| formula | symmetry | case | method | remark | calculated Eg (direct) [eV] | experimental value |
|---|---|---|---|---|---|---|
| HfWO5 | Cc | same cell size and shape as TiWO5 | HSEsol | - | 3.216 | - |
| In5P3As2 | R3m | P = 3 GPa | r²SCAN+rVV10 | - | 0.832 | In5P3As2 (alloy, F-43m): band gap 0.93 eV (film, 4 K, photoluminescence) |
| LiBeP | P4/nmm | - | HSE06@PBE | - | 2.291 | - |
| WMoO6 | P4mm | +2% (001) biaxial strain, out-of-plane dimension fixed | HSE06@PBE | - | 1.772 | - |
| NaCl-type silver iodide | - | - | DFT (PBE) | - | 2.282 | AgI (P63mc): band gap 2.8 eV |
| SiGe3O8 | C2 | -2% [010] uniaxial strain | GLLB-SC | - | 6.902 | - |
| zinc-blende SiGe | F-43m | - | GFN1-xTB (tight binding) | - | 1.859 | - |
| PbTiO3 (lead titanate) | Amm2 | - | PBE0 | - | 4.433 | - |
| GeSiO4 | Cmmm | +2% (001) biaxial strain, out-of-plane dimension fixed | DFT (PBEsol) | - | 2.474 | - |
| BN (boron nitride) | P-6m2 | +1% equibiaxial strain in (0001) | rev-vdW-DF2 | - | 4.327 | BN (hexagonal layered, P63/mmc): smallest direct gap 6.36 eV (film, 300 K, photocurrent excitation spectroscopy) |
| Pt3S3Te2Se | - | two-dimensional crystal, isotropic in-plane strain of -1% | HSE06 hybrid DFT | - | 1.738 | - |
| ScGaO3 | C2/m | - | LAK | - | 4.881 | - |
| CuAu-ordered Ga2PAs | P-4m2 | +1% biaxial strain in the (001) plane | GW (G0W0@PBE) | - | 1.152 | GaP0.5As0.5 (alloy, F-43m): smallest direct gap 2.04 eV (polycrystal, 1e+17 carriers per cm³, 300 K, electroreflectance) |
| MgZnSe2 | P6_3mc | +3.6% (0001) biaxial strain, out-of-plane dimension fixed | DFT-LDA | - | 1.226 | - |
| SrTiO3 | Imma | - | WC | - | 1.956 | SrTiO3 (Pm-3m): smallest direct gap 3.74 eV (photoelectrolysis quantum efficiency) |
| NiO2 (nickel dioxide) | Fd-3m | - | LDA (VWN) | - | 1.109 | - |
| YAlO3 (yttrium orthoaluminate) | R-3c | +0.5% equibiaxial strain in (0001) | DFT (PBE) | - | 5.108 | - |
| GeF2 (germanium difluoride) | Pnma | +1.5% [010] uniaxial strain | rev-vdW-DF2 | - | 4.447 | - |
| Ge7SeTe6 | R3 | -3.6% (0001) biaxial strain, out-of-plane dimension fixed | r2SCAN meta-GGA | doubtful: the gap is so narrow that the bands may be crossed or inverted | 0.516 | - |
| SnSeS | - | two-dimensional crystal, isotropic in-plane strain of +0.75% | HSE06@PBE | - | 1.758 | - |
| rutile germanium dioxide | - | P = 4 GPa | GW (G0W0@PBE) | - | 4.317 | GeO2 (rutile, P42/mnm) at ambient pressure: band gap 4.68 eV |
| PbSb2O6 | P-31m | - | r²SCAN0 | - | 4.677 | - |
| ZrTiS4 | P-4m2 | P = 12 GPa | r2SCAN meta-GGA | - | 0.541 | - |
| SrC2-II | C2/c | -2% uniaxial strain along [001] | optB88-vdW | - | 2.373 | - |
| HfSiC2 | P6_3mc | -2.25% (0001) biaxial strain, out-of-plane dimension fixed | DFT (PBE) | - | 0.828 | - |
| AlN (aluminum nitride) | Pa-3 | - | DFT (PBEsol) | - | 2.200 | AlN (F-43m): smallest direct gap 5.93 eV (film, spectroscopic ellipsometry) |
| Mg2TiGeO6 | R3 | - | PBE+U | - | 3.715 | - |
| In2AlP2As | P3m1 | - | DFT (PBE) | - | 0.818 | - |
| TaVSe5 | Pmm2 | - | HSEsol | - | 0.912 | - |
| TlSe-type TlInS2 | I4/mcm | +3% shear strain between [001] and [100] | AM05 | - | 0.855 | unstrained TlInS2 (monoclinic layered, C2/c): smallest direct gap 2.28 eV (300 K, optical measurements) |
| MgCdSn2P4 | I-4 | +3% (001) biaxial strain, out-of-plane dimension fixed | DFT (PBEsol) | - | 0.527 | - |
| gamma-copper(I) bromide | - | +1.6% [110] uniaxial strain | TASK | - | 1.679 | unstrained CuBr (F-43m): band gap 2.94 eV (298 K) |